formula & symmetry & system & observed & method & remark & work function φ [eV] \\
\hline
HfMoP & P-62m & (10-10) surface, 18.0 Å film & - & PBE & - & 3.89 \\
Pb$_3$Se$_2$Te & Immm, no. 71 & (100) surface plane, 6.7-Å-thick slab & - & LAK & - & 4.49 \\
corundum-type Ti$_2$O$_3$ & R$\bar{3}$c, no. 167 & (0001) surface plane, 9.3-Å-thick slab & Ti2O3 (R-3c): work function 3.9 eV (single crystal, (10-12) face, UHV cleaved) & r2SCAN & - & 3.36 \\
C14 Co$_2$Ta & - & (10$\bar{1}$0) surface plane, 8.3-Å-thick slab & - & r²SCAN+rVV10 & doubtful & 4.38 \\
TiZrGe$_2$Si$_2$ & F222, no. 22 & (110) surface plane, 4.4-Å-thick slab & - & rev-vdW-DF2 & - & 4.46 \\
NiPtGeSi & - & (010) surface slab, thickness ≈ 12 Å, Ir substituted for the outermost Pt & - & PBE & - & 4.76 \\
dhcp Al & - & (0001) surface plane, 16.5-Å-thick slab & Al (phase not stated): work function 4.25 eV (in vacuum) & PBEsol+D3(BJ) & - & 4.14 \\
MnP-type WP & - & (001) surface plane, 12.5-Å-thick slab & - & PBEsol & - & 4.88 \\
AlTa & - & (110) surface slab, approximately 12 Å thick, {100} in cubic notation, with indium replacing the outermost aluminum & - & PBE & - & 4.02 \\
TiSi & Cmmm, no. 65 & (010) surface plane, 4.2-Å-thick slab & - & PBE & - & 3.66 \\
W$_4$Ti & C2/m, no. 12 & (001) surface plane, 8.2-Å-thick slab & - & PBEsol & - & 4.18 \\
Nb$_2$AsP & Imm2, no. 44 & (010) surface plane, 5.1-Å-thick slab & - & RPBE & - & 4.29 \\
RuCo & Cmcm, no. 63 & (001) surface plane, 9.8-Å-thick slab & - & PBEsol & - & 5.16 \\
Mo$_2$GeSi$_3$ & Amm2, no. 38 & (010) surface plane, 4.6-Å-thick slab & - & PBEsol & - & 4.31 \\
2H-TaS2 & P63/mmc & sheet, 3 layers & TaS2 (P63/mmc): work function 5.6 eV & PBE+D3(BJ) & - & 5.96 \\
MoAlSi & P3212 & (0001) surface, 11.0 Å film & - & PBEsol & - & 4.16 \\